Calculated properties

crystal  symmetry  system  method  cell volume per atom [Å3/atom]  measured
MgTiSi₂O₇  C2  -  rigid-ion Morse (force field)  11  -
Ta₂Au  C2/m  -  r2SCAN+rVV10  18  -
Be3CdCu3S7  R3m  -  DFT (r2SCAN)  17  -
HZO (HfZrO₄)  I4₁/a  -  MACE-MPA-0 (machine-learned potential)  12  -
alpha-CV₂  -  -  DFT (PBEsol)  11  volume 10.99 Å³/atom (diffraction)
C₁₀H₈BI₂N₂  P1̄  -  rVV10  13  -
SrCaCd4Al4N8  P1  -  DFT (PBEsol)  13  -
KNa₂YCl₆  R3  -1.5% biaxial strain in the (0001) plane  MACE-MPA-0 (machine-learned potential)  29  -
CdHgZn₂Te₄  Pm  -  PET-OMat-S (machine-learned potential)  33  -
Cd₃Lu₄Ga  P4/mmm  -  DFT (r2SCAN)  23  -
Al₅Ag  Pmma  -  DFT (r2SCAN)  16  -
Ti₂Co₃Si  P6₃/mmc  -  hybrid DFT (HSE06)  12  -
Ag₂SnGeSi₂P₆  P1  P1 order with 57% unlike pairs  DFT (PBEsol)  21  -
In7GaAs5Sb3  R3m  -  PET-MAD-S 1.6 (machine-learned potential)  30  -
Ba₂Nb₅O₉  P4/mmm  +2.25% biaxial strain in the (100) plane  DFT (PBEsol)  14  unstrained Ba2Nb5O9 (P4/mmm): volume 13.29 Å³/atom (diffraction)
ZrSi₃  Pm3̄m  -  DFT (PBEsol)  15  -